Task: estimate the HSE12 result for BaMg4Sn2Si (P4/mmm).
Answer: volume 26.2 Å³/atom

Q: What does optB88-vdW give for RbNa2TaSe4 (I-42m) (under 4 GPa)?
A: The volume is 27.5 Å³/atom.

Task: estimate the PET-OMAD-S (machine-learned potential) result for InAl2P2Sb (P3m1) (+3.6% (0001) biaxial strain).
Answer: volume 25.6 Å³/atom

Task: estimate the vdW-DF-cx result for BaPt2Ga2 (I4/mmm).
Answer: volume 21.2 Å³/atom

Q: What does r2SCAN give for CsF2 (I4/mmm)?
A: The volume is 21.2 Å³/atom.

Q: What does PBEsol give for Ca2Au2PBi (P3m1) (under 4 GPa)?
A: The volume is 21.3 Å³/atom.

Q: What does r2SCAN give for InGaBP3 (Cm)?
A: The volume is 18.6 Å³/atom.

Q: What does r2SCAN give for BaSr2Sc4O9 (R-3m)?
A: The volume is 14.0 Å³/atom.

Q: What does r2SCAN give for HfAgZn4 (P4/mmm)?
A: The volume is 15.7 Å³/atom.

Task: estimate the PET-OMat-S (machine-learned potential) result for Al6PAs5 (P-4m2) (at 2 GPa).
Answer: volume 22.5 Å³/atom

Task: estimate the LDA result for RbNa2H3 (Immm).
Answer: volume 16.8 Å³/atom

Q: What does LDA give for Ti2Ag (I4/mmm) (-2% uniaxial strain along [100])?
A: The volume is 15.9 Å³/atom.

Task: estimate the HSE06 result for ZnHgWO4 (Cc).
Answer: volume 15.2 Å³/atom

Q: What does HSE06 give for ZnAlBTe4 (I-4)?
A: The volume is 28.3 Å³/atom.

Q: What does TM give for rhombohedral BiFeO3 (R3c) (uniaxially strained by -1.5% along [0001])?
A: The volume is 12.1 Å³/atom.
Measurements on unstrained BiFeO3 (R3c) find a volume of 12.47 Å³/atom (295 K, diffraction).

Task: estimate the r2SCAN+D3(BJ) result for gamma-InSe (R3m) (+3% uniaxial strain along [1-100]).
Answer: volume 29.9 Å³/atom